{"formula": "orpiment (As2S3)", "sg": "P21/c", "xc": "r2SCAN+rVV10", "volume [Å³ per atom]": 23.6, "measured": "volume 23.14 Å³/atom (diffraction)"}
{"formula": "scheelite-type BaWO4", "xc": "r2SCANh", "volume [Å³ per atom]": 16.8}
{"formula": "Hf2SnC MAX phase", "sg": "P63/mmc", "xc": "vdW-DF3-opt2", "volume [Å³ per atom]": 17.2}
{"formula": "Ba6BiB3S12", "sg": "P21/c", "xc": "SCAN", "volume [Å³ per atom]": 25.8, "measured": "volume 25.68 Å³/atom (293 K, diffraction)"}